DFT results

Task: estimate the PBEsol+U result for KEuAu2Al2 intermetallic [Cm].
Answer: net moment 1.19 μB per atom

Task: estimate the SCAN result for TaVSe5 [I4mm].
Answer: net moment 0.12 μB per atom

Q: What does GGA-PBE give for titanium yttrium scandium oxide (TiYSc2O6) [R32] (at 15 GPa)?
A: The net moment is 0.10 μB per atom.

Task: estimate the r²SCAN result for rubidium nickel oxide (Rb6Ni2O5) [P4_2/mnm].
Answer: net moment 0.00 μB per atom

Q: What does GGA-PBEsol give for MnFeGa4O8 [F-43m] (-2.4% uniaxial strain along [110]) (remark: not the ground state)?
A: The net moment is 0.65 μB per atom.

Task: estimate the WC result for LiPrTl2 [R-3m].
Answer: net moment 0.00 μB per atom

Q: What does WC give for Ba2FeNbO6 [Pmm2]?
A: The net moment is 0.42 μB per atom.

Task: estimate the GGA-PBEsol result for a sheet of CoI2 (on the lattice of FeI2).
Answer: net moment 0.33 μB per atom

Task: estimate the GGA-PBE result for vanadium chromium cobalt arsenide (VCr7Co4As12) [Pm].
Answer: net moment 0.14 μB per atom

Q: What does r²SCAN give for cobalt silicide (Co2Si) [P-62m] (at 5 GPa)?
A: The net moment is 0.68 μB per atom.

Q: What does r²SCAN give for chromium titanium vanadium carbide (Cr4TiVC4) [C2/m] (on the lattice of Cr4HfVC4)?
A: The net moment is 0.53 μB per atom.

Q: What does WC give for Co5Ni intermetallic [P2/m] (+0.75% biaxial strain in the (001) plane)?
A: The net moment is 1.47 μB per atom.

Task: estimate the PW91 result for Ir3Co intermetallic [Cmmm] (+2.25% biaxial strain in the (001) plane).
Answer: net moment 0.00 μB per atom

Q: What does PBE+U give for manganese copper nickel oxide (Mn2Cu3NiO6) [C2/m]?
A: The net moment is 0.75 μB per atom.

Q: What does GGA-PBEsol give for Fe3Ni2 intermetallic [Fmmm] (+1% biaxial strain in the (001) plane)?
A: The net moment is 1.67 μB per atom.
When unstrained Fe0.6Ni0.4 (alloy, Fm-3m) is measured, the saturation moment per atom is 1.673 μB (5 K, SQUID magnetometry).

Task: estimate the GGA-PBEsol result for Fe5Co4Pd intermetallic [P4/m].
Answer: net moment 2.11 μB per atom